First-principles data

1. Sn$_{3}$SeTe$_{2}$ in #12, (010) face, 13.1 Å film: r2SCAN meta-GGA average distance from each atom to its closest neighbor 2.889 angstrom, geometric slab thickness excluding atomic radii 11.42 angstrom, shortest nearest-neighbor distance 2.794 angstrom
2. ordered Hf$_{0.5}$Zr$_{0.5}$O$_{2}$ in #7, titanium incorporated on the zirconium sublattice, 1 in 4: MACE-MPA-0 (machine-learned potential) substitutional energy 1.3 eV
3. Pb$_{3}$C$_{2}$Ge in #156, boron incorporated on the carbon sublattice (site 2 of 2), 25% B: DFT (PBE) a 3.970 angstrom, c-axis length 10.43 angstrom, average of the 4 shortest interatomic distances from the doping site 2.378 angstrom, volumetric strain based on volume per atom 0.283 %
4. Mg$_{2}$Cd$_{2}$Zn$_{2}$S$_{5}$O in #8: PBE+D3(BJ) formation energy from the elements -1.1 eV per atom
5. ordered Mg$_{0.375}$Zn$_{0.625}$O in #8, aluminum incorporated on the zinc sublattice (site 4 of 4), 1 in 10: r2SCAN meta-GGA a 10.34 angstrom, b-axis lattice constant 6.503 angstrom, c-axis length 5.626 angstrom, average of the 4 shortest interatomic distances from the doping site 1.796 angstrom, volumetric strain based on volume per atom 0.073 %
6. monoclinic LaTaO$_{4}$, (001) face, 3.8 Å film: DFT-LDA VBM depth below vacuum 6.2 eV
7. ordered PbS$_{0.5}$Se$_{0.5}$ in #99: PET-OMAD-S (machine-learned potential) volume 27 Å³/atom
8. SnSiS2Te2 in Pm, sheet, 2 layers: DFT-LDA (remark: doubtful) vacuum work function 5.4 eV
9. Ga$_{6}$N$_{5}$P in #8, neutral gallium-site vacancy (site 2 of 6), 24-atom cell, from the pure elements: DFT-LDA (remark: doubtful: it includes the strain energy of another functional's geometry) defect formation enthalpy ΔH$_{f}$ 6.4 eV
10. ordered Ta$_{0.75}$Nb$_{0.25}$S$_{1.75}$Se$_{0.25}$ in #156, neutral sulfur-site vacancy (site 6 of 7), 36-atom cell, from the pure elements: PET-OMat-S (machine-learned potential) (remark: doubtful: it includes the strain energy of another functional's geometry) defect formation enthalpy ΔH$_{f}$ 3.0 eV
11. WIrO6 in P4/mmm, neutral O vacancy (next to 2 Ir), 32-atom cell: DFT (PBE) electronic density of states near the Fermi level (within about 0.4 eV) 0.510 states/eV per atom
12. YBi$_{2}$O$_{4}$Cl in #123, iodine incorporated on the chlorine sublattice, 1 in 4: r2SCAN meta-GGA computed widest band gap in the vicinity of the Fermi level 1.772 eV, computed energy gap between occupied and unoccupied states 1.772 eV; vs lab value: undoped YBi2O4Cl (P4/mmm): band gap 2.5 eV (powder, diffuse reflectance)
13. ordered Sn$_{0.5}$Si$_{0.25}$Ge$_{0.25}$O$_{2}$ in #71: DFT (PBE) (remark: doubtful: it includes the strain energy of another functional's geometry) formation energy from the elements -1.7 eV per atom
14. ordered Cd$_{0.5}$Zn$_{0.5}$S in #156, (11$\bar{2}$0) face, 5.9 Å film: PBE+D4 VBM depth below vacuum 6.1 eV
15. BaSr$_{2}$HfTi$_{2}$O$_{9}$ in #164: SevenNet-l3i5 (machine-learned potential) volume 13 Å³/atom
16. Si2GeO6 in C2, Ga substituting for Si, 1 in 8: PET-OMat-S+D3(BJ) (machine-learned potential) substitutional energy 4.9 eV
17. GeBi$_{2}$Sb$_{2}$Te$_{7}$ in #156, hafnium incorporated on the antimony sublattice (site 1 of 2), 1 in 6: r2SCAN meta-GGA (remark: doubtful: it includes the strain energy of another functional's geometry) substitutional energy -1.5 eV
18. ordered Cd$_{0.5}$Hg$_{0.5}$S in #160, aluminum incorporated on the cadmium sublattice, 1 in 7: PET-MAD-S 1.6 (machine-learned potential) substitutional energy -1.1 eV
19. matlockite (PbFCl), (100) face, 10.2 Å film: DFT-LDA electron affinity (EA) 3.3 eV
20. ScAl2N3 in P-3m1, (10-10) surface, 9.1 Å film: DFT (PBE) average distance from each atom to its closest neighbor 1.974 angstrom, geometric slab thickness excluding atomic radii 7.503 angstrom, shortest nearest-neighbor distance 1.918 angstrom
21. MgCuO₂ (magnesium copper oxide) in I4₁/amd, tetragonal: DFT-LDA formation energy from the elements -1.9 eV per atom
22. α-ThSi2-type LaSi2 in I41/amd, In substituting for Si, 1 in 20: DFT-LDA electronic density of states near the Fermi level (within about 0.4 eV) 0.482 states/eV per atom
23. WSiC2 in P3m1, (11-20) surface, 9.3 Å film: DFT (PBEsol) surface energy per unit area 2.3 J/m2
24. YCuAsP in P4/nmm, (100) surface, 7.6 Å film: DFT (PBEsol) surface energy per unit area 1.4 J/m2